compound & symmetry & case & theory & remark & result & expt. \\
\hline
Zn$_{2}$AuSrGe & I4mm, #107 & Mössbauer hyperfine parameters of 197Au & r2SCAN & - & quadrupole splitting (Au) -1.37 mm/s; field gradient Vzz (Au) -12.9 ×10²¹ V/m²; field gradient's asymmetry (Au) 0.00 & - \\
In6GaSn2 & C2/m & - & r2SCAN & - & energy above hull 87 meV/atom & - \\
Cu$_{3}$SnP$_{4}$O$_{16}$ & Pm, #6 & - & r2SCAN shifted to the HSE06 gap & - & direct absorption at 589 nm 14 per μm & - \\
LaMg3Bi3 & R-3 & Ni on Mg's site & HSE06 & - & transition level above valence band (0/-1) 0.10 eV; transition level below conduction band (0/-1) 0.95 eV & - \\
C2/c Nb$_{2}$O$_{5}$(100) grown on R$\bar{3}$m GeSb$_{2}$Te$_{4}$(0001) & - & - & r2SCAN+rVV10 with HSE06 band edges & this method missed its lab check & conduction offset (film less substrate) 0.12 eV & - \\
CdAg$_{2}$GeTe$_{4}$ & I$\bar{4}$, #82 & - & GW (G0W0 from r2SCAN) & - & theoretical least direct gap 0.88 eV; theoretical band gap with spin-orbit coupling 0.68 eV; theoretical least direct gap with spin-orbit coupling 0.68 eV & - \\
RaCr$_{2}$P$_{4}$O$_{14}$ & P$\bar{1}$, #2 & - & r2SCAN + spin-orbit coupling & - & orbital moments (spins along [0.90 1 −0.02], Cr) -0.027 μB; orbital moments (spins along [−0.91 1 0.51], Cr) -0.026 μB & - \\
Pt2RhGa & P4/mmm & - & r2SCAN & - & field gradient Vzz (Pt) -11.1 ×10²¹ V/m²; field gradient's asymmetry (Pt) 0.21 & - \\
Al$_{2}$IrNiFe$_{2}$Mn$_{2}$ & P$\bar{4}$m2, #115 & Mössbauer hyperfine parameters of 193Ir & r2SCAN & - & quadrupole splitting (Ir) -0.75 mm/s; field gradient Vzz (Ir) -4.39 ×10²¹ V/m²; field gradient's asymmetry (Ir) 0.84 & - \\
Ga$_{2}$SrO$_{4}$ & P2$_{1}$/c, #14 & substitutional Mn impurity at the Ga site (MnGa), site 4e at 0.22 0.56 0.37, in the growth that favours it most & r2SCAN with HSE06 band edges & further charges may be stable & formation energy with Fermi level at valence band top (charge 0) 0.99 eV & - \\
Co$_{6}$Ti$_{5}$Zr & Cmmm, #65 & - & r2SCAN + spin-orbit coupling & - & orbital moments (spins along a, Zr) -0.006 μB & - \\
Al$_{6}$Cd$_{4}$O$_{12}$S & I$\bar{4}$3m, #217 & positive charge carriers (holes) & HSE06 + spin-orbit coupling & The holes are so heavy that they may hop rather than move in bands, which the calculation assumes & highest power factor over relaxation time (300 K) 7.7 ×10¹⁰ W/(m K² s); highest power factor over relaxation time (600 K) 7.7 ×10¹⁰ W/(m K² s); highest power factor over relaxation time (900 K) 8.7 ×10¹⁰ W/(m K² s) & - \\
ZrGeTe & P4/nmm, #129 & electron transport & HSE06 + spin-orbit coupling & - & Seebeck coefficient at 300 K (doping 1e+18 per cm³) 1 μV/K; Seebeck coefficient at 300 K (doping 1e+19 per cm³) 1 μV/K; Seebeck coefficient at 300 K (doping 1e+20 per cm³) 1 μV/K & - \\
Zn$_{4}$AuTi & P6/mmm, #191 & - & r2SCAN & - & quadrupole coupling size (Au) 278 MHz; highest NQR line (Au) 139 MHz & - \\
Ca$_{2}$NF & Fd$\bar{3}$m, #227 & antisite N on the F sublattice (NF), in the growth that favours it most & r2SCAN with HSE06 band edges & further charges may be stable & formation energy with Fermi level in mid gap 0.61 eV & - \\
Fe$_{4}$ScGe$_{2}$ & P4$_{2}$/mnm, #136 & - & r2SCAN + spin-orbit coupling & - & orbital moments (spins along c, Fe) 0.058 μB; orbital moments (spins along a, Fe) 0.058 μB & - \\
Ca2AuSn3 & Fmmm & - & r2SCAN & - & field gradient Vzz (Au) 21.2 ×10²¹ V/m²; field gradient's asymmetry (Au) 0.06; quadrupole coupling size (Au) 280 MHz; highest NQR line (Au) 140 MHz & - \\
Cd$_{3}$As$_{2}$O$_{8}$ & P2$_{1}$/c, #14 & substitutional Mo impurity at the As site (MoAs), site 4e at 0.39 0.09 0.19 & r2SCAN with HSE06 band edges & further charges may be stable & transition level above valence band (+1/0) 3.47 eV & - \\
OsSb$_{2}$ & Pnnm, #58 & - & revTPSS & - & volume 21.2 Å³/atom & volume 21.24 Å³/atom (298 K, diffraction) \\
HfO$_{2}$ & Pca2$_{1}$, #29 & substitutional B impurity at the Hf site (BHf) & r2SCAN with HSE06 band edges & - & transition level above valence band (+1/0) 1.07 eV; transition level below conduction band (+1/0) 5.01 eV & - \\
CrNbB$_{4}$ & P6/mmm, #191 & - & r2SCAN & - & width of hyperbolic range 0.00 eV & - \\
cubic MoLiCsO$_{4}$ & - & electron transport & HSE06 + spin-orbit coupling & - & Seebeck coefficient at 600 K (doping 1e+18 per cm³) -784 μV/K; Seebeck coefficient at 600 K (doping 1e+19 per cm³) -586 μV/K; Seebeck coefficient at 600 K (doping 1e+20 per cm³) -388 μV/K; Seebeck coefficient at 600 K (doping 1e+21 per cm³) -195 μV/K & - \\
Pd$_{2}$Fe & P$\bar{3}$m1, #164 & - & r2SCAN + spin-orbit coupling & - & magnetic anisotropy constant 0.19 MJ/m³; magnetic anisotropy energy 0.050 meV per magnetic atom; magnetic anisotropy field 0.45 T; magnetic hardness parameter 0.46; bound on the energy product 215 kJ/m³ & - \\
Rh$_{2}$RuCr$_{3}$ & P4/mmm, #123 & - & r2SCAN + spin-orbit coupling & - & magnetic anisotropy constant -0.13 MJ/m³; magnetic anisotropy energy -0.021 meV per magnetic atom & - \\